* FeCoSi4 (Fd-3m): MACE-MPA-0 (machine-learned potential) bulk modulus K 164 GPa
* PNbS4 (I-4), +2% biaxial strain in the (001) plane: DFT-r2SCAN (remark: without LO-TO splitting) highest-frequency Γ mode without LO–TO splitting 442 1/cm
* AuNiB (Pmn21): SevenNet-l3i5 (machine-learned potential) (remark: doubtful: it relaxed to a cell whose proportions differ from the given one's by over 8%) lowest zone-centre optic mode frequency (negative when imaginary) 66.03 1/cm
* ordered CdS0.5Se0.5 (P4/mmm), at 6 GPa: DFT (LDA) electronic DOS in a window of about ±0.2 eV centered on the Fermi energy 0.154 states/eV per atom, average band velocity magnitude at EF 4.146 10⁵ m/s
* wurtzite AlSb: DFT-PBE volume per atom 30.1 Å3/atom [experiment: AlSb (F-43m): volume 28.86 Å³/atom (diffraction)]
* PtPdSe2S2, freestanding sheet, +1.5% uniaxial strain along a shortest lattice vector: DFT-r2SCAN (remark: doubtful) E_vac − E_VBM 5.92 eV
* beta-LiAl, +1% biaxial strain in the (111) plane: LDA (VWN) electronic DOS in a window of about ±0.2 eV centered on the Fermi energy 0.179 states/eV per atom, average band velocity magnitude at EF 5.513 10⁵ m/s
* NaAgIn2S4 (C2/m), at 3 GPa: DFT-PBEsol maximum first-shell bond length around sodium 2.790 Å, relative volume change -4.245 %